Calculations on tetragonal MnTa5 (No. 123) with DFT-r2SCAN yield a mean atomic volume of 17 Å³/atom.
Calculations on trigonal AlAgS2 (No. 156) with HLE16 yield a calculated direct band gap of 3.011 eV. In experiments on AlAgS2 (I-42d), the band gap is 3.13 eV (single crystal, room-temperature gap).
Calculations on trigonal Sn3MoS7Se (No. 156) with r2SCAN+rVV10 yield an E_form of -0.5 eV per atom.
Calculations on tetragonal PdNb2 (No. 140) ((001) biaxial strain, ε = -1.6%) with DFT-PBEsol yield a density of states within about 0.2 eV of the Fermi energy of 1.121 states/eV per atom, an E_strain of 10.26 meV atom⁻¹ and a ⟨σ_∥⟩ (tension positive) of -6.271 GPa.
With DFT (LDA), we obtain for Al2GeSe (I-42d) a lowest zone-center optical phonon frequency (negative if imaginary) of 80.15 cm⁻¹.
Calculations on hexagonal SnNi6Sb (No. 187) with RPA@r2SCAN yield a mixing energy relative to Ni3Sn and Ni3Sb in the P63/mmc structure of 5.018 meV atom⁻¹.
With DFT-PBEsol, we obtain for monoclinic Bi2Na3SbTe6 (No. 12) (remark: doubtful: it relaxed to a cell whose proportions differ from the given one's by over 8%) a mean atomic volume of 32 Å³/atom.
Calculations on Na3AuO (Pm-3m) (+2% biaxial strain in the (001) plane) with DFT (LDA) yield a calculated bandgap of 1.0 eV.
With HSEsol, we obtain for rhombohedral Ta2Ba3O8 (No. 166) a calculated bandgap of 5.9 eV.
With DFT-HSE06, we obtain for cubic VKCl6 (No. 216) a mean atomic volume of 30 Å³/atom.
With DFT-HSE06, we obtain for monoclinic BiYRa2O6 (No. 12) (remark: doubtful: it includes the strain energy of another functional's geometry) an E_form of -2.5 eV per atom.
Calculations on MoB4 (P63/mmc) with SCAN yield a mean atomic volume of 8 Å³/atom.
With DFT-r2SCAN, we obtain for orthorhombic ScZn3S4 (No. 65) a density of states within about 0.2 eV of the Fermi energy of 0.340 states/eV per atom.
Calculations on hexagonal ZrTe (No. 187) ((10-10) biaxial strain, ε = +0.8%) with rSCAN yield a mean atomic volume of 24 Å³/atom. In experiments on unstrained ZrTe (P-6m2), the volume is 23.68 Å³/atom (diffraction).
Calculations on orthorhombic Al5InSb6 (No. 21) with DFT-PBEsol yield a transverse wave speed c_T in a polycrystalline solid of 2.457 km/s and a θ_D^el of 261.8 K.
Calculations on Mg2WRh3 (P4/mmm) with SOGGA (remark: without LO-TO splitting) yield a maximum zone-center phonon frequency (no LO-TO splitting) of 313 cm⁻¹.